DFT results

rhombohedral ordered Ga1.5Al0.5O3 in R3, -1% biaxial strain in the (0001) plane | HSE06@PBE | computed smallest direct gap: 4.959 eV; vs lab value: Ga1.5Al0.5O3 (alloy, monoclinic beta, C2/m): band gap = 5.15 eV (film, XPS energy loss onset)
orthorhombic SiCO4 in Cmmm, at 15 GPa | HSE06@PBE | computed smallest direct gap: 4.118 eV
TiSSe, 2D sheet, on the lattice of SnSSe | DFT-PBE | computed smallest direct gap: 0.381 eV
wurtzite AlSb, -1.5% uniaxial strain along [0001] | r²SCAN+D3(BJ) | computed smallest direct gap: 1.340 eV; vs lab value: unstrained AlSb (F-43m): smallest direct gap = 2.2 eV
orthorhombic K2Se5 in P212121 | HSE06@PBE | computed smallest direct gap: 1.827 eV
monoclinic Sc2GaAlO6 in Cm, -2% uniaxial strain along [010] | DFT-PBEsol | computed smallest direct gap: 2.876 eV
rhombohedral Sn2ZrTiO6 in R3m | HSEsol | computed smallest direct gap: 3.414 eV
tetragonal Cd2ZnSe3 in I-4m2, +3% biaxial strain in the (001) plane | HSE06@PBE | computed smallest direct gap: 1.437 eV; vs lab value: unstrained Cd2ZnSe3 (alloy, P63mc): band gap = 1.99 eV (295 K, photoluminescence)
PbS, 2D sheet | DFT-HSE06 | computed smallest direct gap: 2.924 eV
monoclinic Li4InVO6 in Cm, +1% biaxial strain in the (001) plane, other dimensions held | GW (G₀W₀@PBE) | computed smallest direct gap: 5.208 eV
stishovite (SiO2) | HSE06@PBE | computed smallest direct gap: 7.310 eV; vs lab value: optical gap = 8.75 eV (single crystal, 290 K, optical absorption threshold)
tetragonal KLiH2S2 in P-4m2, at 16 GPa | GW (G₀W₀@LDA) | computed smallest direct gap: 3.461 eV
ScN in Fm-3m | DFT-r2SCAN | computed smallest direct gap: 1.300 eV; vs lab value: smallest direct gap = 2.1 eV (rock-salt)
orthorhombic Ge3HfO8 in Immm, +0.75% uniaxial strain along [010] | HSE06@PBE | computed smallest direct gap: 3.327 eV
monoclinic InGaO3 in Cm, -1.6% uniaxial strain along [001] | HSE06@PBE | computed smallest direct gap: 2.985 eV; vs lab value: unstrained InGaO3 (β-Ga2O3 type, C2/m): band gap = 3.3 eV (approximate)
monoclinic TiO2 in P21/c, on the lattice of HfO2 | DFT-PBE | computed smallest direct gap: 2.551 eV; vs lab value: unstrained TiO2 (anatase, I41/amd): smallest direct gap = 3.5 eV
rhombohedral AgLiNb2O6 in R3, on the lattice of NaLiNb2O6 | PBEsol0 | computed smallest direct gap: 4.205 eV
trigonal In2Ga3AlAs6 in P3m1, -0.5% biaxial strain in the (0001) plane | DFT-PBE (remark: doubtful: the gap is so narrow that the bands may be crossed or inverted) | computed smallest direct gap: 0.070 eV
cubic PbGeSi4N8 in F-43m | GFN1-xTB (tight binding) | computed smallest direct gap: 1.964 eV
anatase HfO2 in I41/amd, -1% biaxial strain in the (001) plane | GW (G₀W₀@PBEsol) | computed smallest direct gap: 6.872 eV; vs lab value: unstrained HfO2 (monoclinic, P21/c): smallest direct gap = 5.61 eV (powder, 300 K, diffuse reflectance)
KH in Fm-3m | rev-vdW-DF2 | computed smallest direct gap: 3.425 eV
hexagonal In2O3 in P6/mmm | HSE06@PBE | computed smallest direct gap: 2.127 eV; vs lab value: In2O3 (Ia-3): band gap = 2.6 eV
tetragonal Bi2O3 in P-4b2 | DFT-PBEsol | computed smallest direct gap: 0.451 eV; vs lab value: Bi2O3 (β, tetragonal, P-421c): band gap = 2.58 eV
sinoite (Si2N2O), +1% uniaxial strain along [100] | r²SCAN+rVV10 | computed smallest direct gap: 5.443 eV